Computed values

rhombohedral SrLa2PbO6 (R-3, No. 148)
functional: LDA
remark: doubtful: it includes the strain energy of another functional's geometry
E_form: -2.86 eV atom⁻¹

Cs2CdSnI6 (Fm-3m)
functional: BEEF-vdW
E_form: -1.17 eV atom⁻¹

RbAlIn2Cl6 (R3)
functional: PBEsol
E_form: -1.34 eV atom⁻¹

trigonal TiIrAl3 (P3m1, No. 156)
functional: PBEsol
E_form: -0.48 eV atom⁻¹

trigonal SnSb4Se7 (P-3m1, No. 164)
functional: rVV10
E_form: -0.29 eV atom⁻¹

HfPt3Zr4N2 (Fmmm)
functional: MACE-MPA-0 (machine-learned potential)
remark: doubtful: it relaxed to a cell whose proportions differ from the given one's by over 8%
E_form: -0.52 eV atom⁻¹

cubic BaY3Pd (Pm-3m, No. 221)
functional: r2SCAN
E_form: -0.24 eV atom⁻¹

tetragonal CaAgN (P4_2/mmc, No. 131)
functional: r2SCAN
remark: doubtful
E_form: -0.39 eV atom⁻¹

orthorhombic CaZn2O3 (Immm, No. 71)
functional: HSE06
E_form: -1.92 eV atom⁻¹

tetragonal RhCu2In (P4/mmm, No. 123)
functional: PBEsol
E_form: -0.16 eV atom⁻¹

hexagonal LuCuSi (P6_3mc, No. 186)
functional: MS0
E_form: -0.56 eV atom⁻¹

B2 ScZn
functional: HSE06
remark: doubtful: it includes the strain energy of another functional's geometry
E_form: -0.40 eV atom⁻¹
observed: formation enthalpy = -83 kJ/mol, or -0.4301 eV/atom (298 K, high-temperature direct synthesis calorimetry)

cubic HfMnCoRh (F-43m, No. 216)
functional: HSE06
E_form: -0.70 eV atom⁻¹

cubic CaCu4Sn (F-43m, No. 216)
functional: MACE-MPA-0 (machine-learned potential)
E_form: -0.20 eV atom⁻¹

cubic Ni2CuIn (Fm-3m, No. 225)
functional: PBEsol
E_form: -0.07 eV atom⁻¹

tetragonal Al2CO (I-42d, No. 122)
functional: HSE06
E_form: -1.33 eV atom⁻¹